First-principles data

At the PBE+D3 level, delta-yttrium sesquisulfide shows a lattice constant a of 10.117 Å, a lattice constant b of 3.984 Å, a lattice constant c of 17.445 Å and a cell angle β of 98.66 degrees.
According to GGA-PBEsol, C15 Cu2Mg has a lattice constant a of 6.934 Å. When it is measured, a = 7.034 Å (C15).
According to GGA-PBEsol, Cu2O(SO4) (C2/m) has a lattice constant a of 9.338 Å, a lattice constant b of 6.303 Å, a lattice constant c of 7.728 Å and a cell angle β of 122.92 degrees. When it is measured, a = 9.355, b = 6.312, c = 7.628 Å (monoclinic dolerophanite, C2/m setting, x-ray diffraction, on the paper's own axes).
At the r2SCAN0 level, BaSm2CuO5 (Pnma) shows a lattice constant a of 12.333 Å, a lattice constant b of 5.735 Å and a lattice constant c of 7.254 Å. As measured, it has a = 12.405, b = 5.744, c = 7.283 Å (diffraction, on the paper's own axes).
According to vdW-DF2, pyrite-type nickel disulphide has a lattice constant a of 5.905 Å. As measured, it has a = 5.679 Å (vaesite, pyrite type).
At the SCAN level, hexavanadium tridecaoxide (C2/m) shows a lattice constant a of 11.846 Å, a lattice constant b of 3.653 Å, a lattice constant c of 10.112 Å and a cell angle β of 100.76 degrees. Experimentally, it has a = 11.922, b = 3.68, c = 10.138 Å (on the paper's own axes).
According to r2SCAN+D4, cubic yttrium(III) oxide has a lattice constant a of 10.589 Å. When Y2O3 (Ia-3) is measured, a = 10.604 Å (bixbyite).
At the RPBE level, barium manganese antimonide (BaMn2Sb2) (I4/mmm) shows a lattice constant a of 4.451 Å and a lattice constant c of 14.402 Å. Experiment gives it a = 4.397, c = 14.33 Å (tetragonal ThCr2Si2-type, single crystal, 300 K, single-crystal XRD).
At the r²SCAN level, alpha-Zn2BaAs2 (Pnma) shows a lattice constant a of 10.026 Å, a lattice constant b of 4.254 Å and a lattice constant c of 10.865 Å. In experiments on it, a = 10.01, b = 4.246, c = 10.91 Å (diffraction, on the paper's own axes).
According to PBE+D3, HoNiSb (F-43m) has a lattice constant a of 6.254 Å. In the lab, it shows a = 6.262 Å (powder).
According to revPBE+D3, rutile cobalt difluoride (remark: D3 may have made this false) has a lattice constant a of 4.731 Å and a lattice constant c of 3.225 Å. Experiment gives it a = 4.7, c = 3.18 Å (rutile).
According to vdW-DF2, jalpaite CuAg3S2 has a lattice constant a of 9.834 Å and a lattice constant c of 11.459 Å. In the lab, it shows a = 8.671, c = 11.757 Å (jalpaite, 298 K).